Formula & Space group & Case & Method & Result & measured \\
\hline
Sr3LuInO6 & R-3c & - & r²SCAN & modulus of rigidity (G) 55 GPa; Young's modulus E 140 GPa & - \\
MoTe2 & P6_3/mmc & (0001)-oriented surface, against: TiO2 & r2SCAN+rVV10 & semilocal IP 4.78 eV; electron affinity (semilocal DFT) 3.99 eV & ionisation energy 4.9 eV ((0001) face, photoemission); MoTe2 (P63/mmc): electron affinity 4.14 eV (film, 5.6 nm, UPS valence edge combined with the Tauc gap) \\
Bi2Zn3B7N7 & P3 & - & r²SCAN & volume 22 Å³/atom & - \\
Be27PoS26 & P3m1 & (11-20)-oriented surface & r²SCAN & γ_surf 0.6 J/m² & - \\
Ba2CaB2N4 & P21/c & - & r2SCAN+rVV10 & computed VBM–CBM gap 2.9 eV & - \\
BaSn2Bi & R-3m & - & r2SCAN+rVV10 & formation energy per atom -0.6 eV atom⁻¹ & - \\
Hf16C15 & R-3m & - & r²SCAN & modulus of rigidity (G) 185 GPa; Young's modulus E 439 GPa & - \\
Heusler Cu2HfAl & - & (331)-oriented surface & r²SCAN & γ_surf 2.0 J/m² & - \\
RbY3Hf2O9 & P2_1/m & - & r2SCAN+rVV10, harmonic & r2SCAN frequency of the lowest optical mode at Γ (negative values denote imaginary frequencies) -46 cm-1; r2SCAN maximum zone-center phonon frequency without the nonanalytic correction 842 cm-1; lowest cell-doubling phonon frequency (r2SCAN, negative if imaginary) -49 cm-1; r²SCAN minimum phonon frequency (negative if imaginary, otherwise set to 0) -49 cm-1; maximum phonon frequency (r2SCAN) 842 cm-1 & - \\
NiAlF7 & P2_1/c & - & r²SCAN & density ρ 3.68 g/cm³; energy above the convex hull of competing phases 25 meV/atom; cohesive energy 4.17 eV atom⁻¹ & - \\
CsBiO2 & C2/c & - & r²SCAN & density ρ 6.32 g/cm³; energy above the convex hull of competing phases -16 meV/atom; cohesive energy 3.62 eV atom⁻¹ & - \\
NdMo6As2Te6 & R-3 & - & r²SCAN & volume 24 Å³/atom & - \\